When HfCr2 in P63/mmc is calculated with r²SCAN+rVV10, the calculated energy gap is 0.00 eV.

When CuPt-ordered InAlP2 in R3m is calculated with PBE, the calculated energy gap is 1.40 eV. Experimentally, Al0.5In0.5P (alloy, F-43m) has a smallest direct gap of 2.69 eV (film, 5 K).

We ran PBEsol on the orthorhombic GeZrO₄(010) surface in Cmmm (film thickness 13.4 Å) and found that its calculated energy gap is 1.23 eV.

We ran PBEsol on Rb2AlGaO4 in I-4m2 and found that its calculated energy gap is 3.01 eV.

When the monoclinic ordered In₀.₂₅Al₀.₅Ga₀.₂₅As₀.₇₅Sb₀.₂₅(010) surface in Cm (film thickness 6.2 Å) is calculated with PBE0@PBE, the calculated energy gap is 1.56 eV.

When a free-standing 2D crystal of monoclinic In₅GaSe₅S in Cm (1-layer-thick film) is calculated with LDA, the calculated energy gap is 1.49 eV.

When monoclinic ordered In₀.₂₅Ga₀.₇₅N in Cm is calculated with r²SCAN+D3(BJ), the calculated energy gap is 1.48 eV. When In0.25Ga0.75N (alloy, wurtzite, P63mc) is measured, the band gap is 2.71 eV (film, spectroscopic ellipsometry).

When orthorhombic ordered In₀.₇₅Al₀.₂₅P in Amm2 is calculated with HSE03, the calculated energy gap is 1.55 eV. As measured, In0.75Al0.25P (alloy, P63mc) has a band gap of 2.05 eV (nanostructure, 300 K, cathodoluminescence).

We ran PBEsol on the rhombohedral Pt₂Bi₃Sb(0001) surface in R-3 (film thickness 7.9 Å) and found that its calculated energy gap is 0.00 eV.

We ran r²SCAN+rVV10 on KMgBi in P4/nmm and found that its calculated energy gap is 0.90 eV. Measurements on it find a band gap of 0.02 eV (single crystal, 5.2 K, scanning tunnelling spectroscopy).

When Bi2Te2Se in R-3m is calculated with PBE+D3(BJ) (remark: doubtful: the gap is so narrow that the bands may be crossed or inverted), the calculated energy gap is 0.05 eV. In the lab, Bi2Te2Se (R-3m) shows a band gap of 0.3 eV.

When the monoclinic AlPb(100) surface in C2/m (film thickness 5.3 Å) is calculated with PBEsol, the calculated energy gap is 0.00 eV.

We ran PBEsol on the (010) surface of NaLiSb2Se4 in Cm (8.6 Å film) and found that its calculated energy gap is 0.36 eV.

We ran PBEsol on the tetragonal ordered InAs₀.₈Sb₀.₂(100) surface in I-4m2 (film thickness 6.6 Å) and found that its calculated energy gap is 0.16 eV.

When the monoclinic W₂MoSi₄Ge₂(001) surface in C2 (film thickness 20.1 Å) is calculated with r2SCAN, the calculated energy gap is 0.00 eV.

When the (10-10) surface of TiCuSb in P63/mmc (7.8 Å film) is calculated with PBEsol, the calculated energy gap is 0.00 eV.

We ran PBE on the (100) facet of tetragonal AlSb (aluminum antimonide) in I-4m2 (film thickness 21.7 Å) and found that its calculated energy gap is 0.00 eV. As measured, bulk AlSb (F-43m) has a band gap of 1.6 eV (300 K).

When the hexagonal cadmium sulfide(10-10) surface (film thickness 3.6 Å) is calculated with PBEsol, the calculated energy gap is 1.96 eV. In experiments on bulk CdS (P63mc), the band gap is 2.42 eV.

We ran HSE06@PBE on a free-standing 2D crystal of orthorhombic ordered GeS₀.₅Se₀.₅ in Pmc2₁ (1-layer-thick film) and found that its calculated energy gap is 1.87 eV. In experiments on bulk GeS0.5Se0.5 (alloy, Pnma), the band gap is 1.38 eV (polarised absorption and photoreflectance).

When monoclinic Mo₂CoS₄ in C2/m is calculated with BLYP, the calculated energy gap is 0.00 eV.

We ran PBEsol on orthorhombic Zn₃S₂Se in Imm2 and found that its calculated energy gap is 1.70 eV.

We ran r²SCAN+D4 on a sheet of Bi5SbSeTe8 in Cm (2 layers) and found that its calculated energy gap is 0.71 eV.

When L12 Cu₃Au in Pm-3m is calculated with PBEsol, the calculated energy gap is 0.00 eV. When Cu3Au (Pm-3m) is measured, the band gap is 0 eV (a metal, no gap).

When cubic ordered Si₀.₈₇₅Ge₀.₁₂₅ in P-43m is calculated with PBEsol0, the calculated energy gap is 1.77 eV.

When the orthorhombic ordered Ga₀.₅Al₀.₅As(110) surface in Pmn2₁ (film thickness 3.6 Å) is calculated with PBE+SOC, the calculated energy gap is 0.28 eV.

We ran HSE06@PBE on the trigonal ordered Mg₀.₇₅Zn₀.₂₅O(11-20) surface in P3m1 (film thickness 6.6 Å) and found that its calculated energy gap is 4.04 eV.

We ran HSE06 on the (11-20) surface of In3P2Sb in P3m1 (8.6 Å film) and found that its calculated energy gap is 1.68 eV.

When Sr2MgWO6 in I4/m is calculated with PBEsol, the calculated energy gap is 3.02 eV. When Sr2MgWO6 (I4/m) is measured, the optical gap is 3.6 eV (at room temperature, from the onset of optical absorption).

When the (010) surface of Sr3As4 in Fdd2 (13.3 Å film) is calculated with HSE06@PBE, the calculated energy gap is 1.21 eV.

When RbLaS2 in R-3m is calculated with HSE06, the calculated energy gap is 3.50 eV. In the lab, RbLaS2 (R-3m) shows a band gap of 3.84 eV (doped, band edge in photoluminescence excitation).

When the rhombohedral ordered Mg₀.₅Zn₀.₅O(11-20) surface in R-3m (film thickness 7.5 Å) is calculated with HSE06@PBE, the calculated energy gap is 2.62 eV. In the lab, Mg0.5Zn0.5O (alloy, P63mc) shows a band gap of 4.5 eV (film).

When a (001)-cut slab of LaBi (lanthanum bismuthide) (thickness of about 10 Å, with substitution of the outermost La by Lu) is calculated with HSE06, the calculated energy gap is 0.00 eV.